First-principles data

Crystal	Symmetry	System	Theory	Remark	Result	measured
barium carbonate	Ama2	K incorporated on the Ba sublattice, 1 of 6 replaced	PBEsol	-	unit-cell edge length a 9.301 Å; unit-cell parameter b 7.135 Å; cell length c 4.908 Å; average distance from the dopant site to its 6 nearest neighbors 2.761 Å; lattice volume change on a per-atom basis 2.068 %	-
Al3V2	C2/m	-	r2SCAN	-	unit-cell edge length a 9.147 Å; unit-cell parameter b 3.377 Å; cell length c 6.427 Å	-
Mg2LaSnGe	I4mm	-	PBEsol	-	unit-cell edge length a 4.412 Å; cell length c 12.30 Å; density 5.254 g/cm3; ⟨dNN⟩ 2.846 Å; shortest interatomic distance d_min 2.686 Å	-
D019 GaFe3	-	-	PBEsol	-	unit-cell edge length a 5.093 Å; cell length c 4.110 Å; density 8.533 g/cm3; ⟨dNN⟩ 2.469 Å; shortest interatomic distance d_min 2.443 Å	-
Au4HfSc	-	thin film exposing the (010) face, approximately 9 Å in thickness, {100}-oriented with respect to the parent tetragonal axes	PBEsol	-	unit-cell edge length a 7.040 Å; unit-cell parameter b 9.337 Å; ⟨dNN⟩ 2.766 Å; vertical distance between the top and bottom atoms 6.935 Å	-
jacobsite (manganese ferrite)	-	-	r2SCAN	-	unit-cell edge length a 8.572 Å	a = 8.511 Å (spinel)
ZnCdO2	Pna21	-	HSE06	-	unit-cell edge length a 5.917 Å; unit-cell parameter b 6.892 Å; cell length c 5.469 Å; density 6.248 g/cm3; ⟨dNN⟩ 2.029 Å; shortest interatomic distance d_min 1.971 Å	-
β-silicon nitride	-	Pb incorporated on the Si sublattice, dopant: Pb, 8.33%	HSE06	-	unit-cell edge length a 7.708 Å; cell length c 2.958 Å; average distance from the dopant site to its 4 nearest neighbors 2.033 Å; lattice volume change on a per-atom basis 5.235 %	-
InNi3N	Pm-3m	Zn incorporated on the In sublattice, 1 of 8 replaced	r2SCAN	-	unit-cell edge length a 3.823 Å; average distance from the dopant site to its 12 nearest neighbors 2.664 Å; lattice volume change on a per-atom basis -1.078 %	-
Cd4Mg2SeTe5	P3m1	-	r2SCAN	-	unit-cell edge length a 4.568 Å; cell length c 22.29 Å	-
Tl2BeGeTe4	I-42m	In incorporated on the Be sublattice, 1 of 4 replaced	r2SCAN	-	unit-cell edge length a 8.584 Å; cell length c 6.777 Å; average distance from the dopant site to its 4 nearest neighbors 2.825 Å; lattice volume change on a per-atom basis 2.180 %	-
Mo3TiS5Se3	P3m1	-	r²SCAN+D3(BJ)	-	unit-cell edge length a 3.254 Å; cell length c 25.00 Å	-
V2MgO4	I41/amd	Au incorporated on the Mg sublattice, 1 of 4 replaced	r2SCAN	not the ground state	unit-cell edge length a 5.962 Å; cell length c 8.534 Å; average distance from the dopant site to its 4 nearest neighbors 2.198 Å; lattice volume change on a per-atom basis 2.688 %	-
EuC2	I4/mmm	-	PBEsol	-	unit-cell edge length a 3.808 Å; cell length c 6.411 Å	-
Sc2AsTe	P63/mmc	-	r2SCAN	-	unit-cell edge length a 3.976 Å; cell length c 13.35 Å; density 5.315 g/cm3; ⟨dNN⟩ 2.775 Å; shortest interatomic distance d_min 2.706 Å	-
AgZrHf2N	P2/m	As incorporated on the N sublattice, 1 of 6 replaced	r2SCAN	-	unit-cell edge length a 4.485 Å; unit-cell parameter b 4.497 Å; cell length c 4.543 Å; average distance from the dopant site to its 6 nearest neighbors 2.453 Å; lattice volume change on a per-atom basis 5.773 %	-
ZnCdSSe	Pmm2	-	r2SCAN	-	unit-cell edge length a 4.049 Å; unit-cell parameter b 4.050 Å; cell length c 17.49 Å	-
2H-tungsten disulfide	-	Gd incorporated on the W sublattice, 1 of 8 replaced	rVV10	-	unit-cell edge length a 3.300 Å; cell length c 12.36 Å; average distance from the dopant site to its 6 nearest neighbors 2.625 Å; lattice volume change on a per-atom basis 4.393 %	-
BiSn5Cu5Au	P1	-	r2SCAN	-	unit-cell edge length a 4.213 Å; unit-cell parameter b 5.136 Å; cell length c 11.20 Å	-
InHfMg2	P4/mmm	Ga incorporated on the In sublattice, 1 of 8 replaced	r2SCAN	-	unit-cell edge length a 4.297 Å; cell length c 4.505 Å; average distance from the dopant site to its 12 nearest neighbors 3.052 Å; lattice volume change on a per-atom basis -1.124 %	-
silica	Cc	Ge incorporated on the Si sublattice (site 2 of 2), 1 of 16 replaced	PBEsol	-	unit-cell edge length a 5.073 Å; unit-cell parameter b 8.729 Å; cell length c 8.378 Å; average distance from the dopant site to its 4 nearest neighbors 1.736 Å; lattice volume change on a per-atom basis 0.535 %	-
AgAu3Cs4	Pmm2	-	r2SCAN	-	unit-cell edge length a 5.002 Å; unit-cell parameter b 5.118 Å; cell length c 12.81 Å	-
Cu2AgPS4	Pmn21	C incorporated on the P sublattice, dopant: C, 12.5%	r2SCAN	-	unit-cell edge length a 7.595 Å; unit-cell parameter b 6.226 Å; cell length c 6.158 Å; average distance from the dopant site to its 4 nearest neighbors 1.862 Å; lattice volume change on a per-atom basis -1.430 %	-
CoSrAsO6	P312	-	HSE06	-	unit-cell edge length a 4.857 Å; cell length c 5.411 Å	-
HfLa3Sb5	P63/mcm	-	r2SCAN	-	unit-cell edge length a 9.665 Å; cell length c 6.410 Å	a = 9.577 Å (295 K, powder X-ray diffraction)
full-Heusler FeCo2Si	-	Ru incorporated on the Co sublattice, 1 of 16 replaced	PBEsol	-	unit-cell edge length a 5.574 Å; average distance from the dopant site to its 8 nearest neighbors 2.463 Å; lattice volume change on a per-atom basis 1.291 %	-
Ag3Pt13	P-6m2	Au incorporated on the Pt sublattice (next to 2 Ag and 10 Pt), 1 of 26 replaced	PBEsol	-	unit-cell edge length a 5.548 Å; cell length c 9.214 Å; average distance from the dopant site to its 12 nearest neighbors 2.800 Å; lattice volume change on a per-atom basis 0.411 %	-
Ti5Te4	I4/m	-	r2SCAN	-	unit-cell edge length a 10.20 Å; cell length c 3.757 Å	a = 10.16, c = 3.772 Å (Ti5Te4 type, tI18)
Cu7Ni5	P3m1	Pd incorporated on the Cu sublattice (site 1 of 7), dopant: Pd, 14.3%	PBEsol	-	unit-cell edge length a 2.522 Å; cell length c 24.56 Å; average distance from the dopant site to its 12 nearest neighbors 2.572 Å; lattice volume change on a per-atom basis 3.526 %	-
InPt2S3	P-3m1	Cd incorporated on the In sublattice, dopant: Cd, 16.7%	r2SCAN	-	unit-cell edge length a 7.216 Å; cell length c 5.160 Å; average distance from the dopant site to its 6 nearest neighbors 2.845 Å; lattice volume change on a per-atom basis -0.999 %	-
Cd6HgS5Se2	R3m	-	r2SCAN	-	unit-cell edge length a 4.211 Å; cell length c 72.28 Å	-
FeB-type titanium monosilicide	-	Cd incorporated on the Si sublattice, 1 of 16 replaced	r2SCAN	-	unit-cell edge length a 6.555 Å; unit-cell parameter b 3.658 Å; cell length c 5.024 Å; average distance from the dopant site to its 9 nearest neighbors 2.690 Å; lattice volume change on a per-atom basis 2.159 %	-